We ran r2SCAN meta-GGA on orthorhombic ordered In₀.₄Ga₀.₆As₀.₈Sb₀.₂ [Imm2] and found that its ΔE_f is -0.37 eV atom⁻¹.
When a (10-10)-oriented surface of hexagonal Hf₃Ti₃Ge₂Si [P-62m] (6.0 Å film) is calculated with r²SCAN+SOC, the E_vac − E_F is 3.89 eV.
We ran r2SCAN meta-GGA on tetragonal Rh₃Sn [I4/mmm] and found that its atomic volume is 15.2 Å^3/atom.
When a (101)-oriented surface of tetragonal Ta₅Fe [P4/mmm] (9.1 Å film) is calculated with HSE06 hybrid DFT, the net magnetic moment μ is 0.20 μB/atom.
We ran GGA-PBEsol on a (110)-oriented surface of tetragonal TaPdZn₂ [P4/mmm] (4.1 Å film) (remark: doubtful: the k-mesh, or the interpolation on it, may be too coarse) and found that its N(E) within ~0.2 eV of E_F is 0.727 states/eV per atom.
When Pd replacing Nb in fergusonite lanthanum niobate (1 in 4) is calculated with r²SCAN+D3(BJ), the calculated widest gap in the density of states around E_F is 1.369 eV and the calculated E_LUMO − E_HOMO is 0.396 eV. In experiments on LaNbO4 (C2/c), the optical gap is 4.35 eV (from a fit that allows for excitons, at an unstated temperature, by diffuse reflectance, on a powder).
We ran PET-OMat-S (machine-learned potential) on Fe replacing Al (site 2 of 2) in rhombohedral Al₄Zr₂C₅ [R-3m] (1 in 12) and found that its ΔE_sub is 1.51 eV.
We ran PBEsol+DMFT on a (110)-oriented surface of tetragonal TaRh₂Ga [P4/mmm] (4.1 Å film) and found that its highest long-lived on-site d-electron moment in the paramagnetic (PM) phase is 0.017 Bohr magnetons, its largest equal-time local magnetic moment of any d shell is 1.224 Bohr magnetons and its m*/m_band is 1.046.
When Sb substituting for P in a sheet of AgP2VS6 (1 in 4) is calculated with HSE06 hybrid DFT (remark: not the ground state; doubtful), the CBM depth below vacuum is 5.11 eV.
We ran GGA-PBEsol on Hf4CuZn [P4/mmm] and found that its stiffness matrix element C33 is 155.5 GPa, its stiffness matrix element C44 is 76.60 GPa, its ν_H is 0.310, its aggregate compressional wave velocity V_P is 3.952 km/s, its transverse sound velocity v_t of the polycrystalline aggregate is 2.074 km/s and its Debye temperature from elastic constants is 261.1 K.
When a neutral vacancy on the O sublattice (4-fold site) in monoclinic Ba₂LaZrO₆ [C2/m] (30-atom cell) is calculated with r2SCAN meta-GGA, the N(E) within ~0.4 eV of E_F is 0.755 states/eV per atom.
When Sn replacing Te in 1T-platinum ditelluride (5.56% Sn) is calculated with r²SCAN+SOC, the N(E) within ~0.4 eV of E_F is 0.339 states/eV per atom.
When a neutral vacancy on the Ca sublattice in tetragonal CaMoO₄ (calcium molybdate) [I4₁/amd] (48-atom cell, from the pure elements) is calculated with GGA-PBEsol, the defect formation enthalpy ΔH_f is 11.67 eV.
When a (100)-oriented surface of tetragonal KNaCdSnS₄ [I-4] (13.9 Å film) is calculated with HSE06 hybrid DFT, the calculated E_g^dir is 2.935 eV.
When F replacing O (site 2 of 3) in orthorhombic ordered Hf₀.₂₅Ti₀.₇₅O₂ [Immm] (1 in 32) is calculated with GGA-PBEsol, the ΔE_sub is -0.46 eV.
When a (100)-oriented surface of orthorhombic ordered Cd₀.₄Zn₀.₆S₀.₄Se₀.₆ [Imm2] (6.0 Å film) is calculated with HSE06 hybrid DFT, the surface energy σ is 0.39 J m⁻².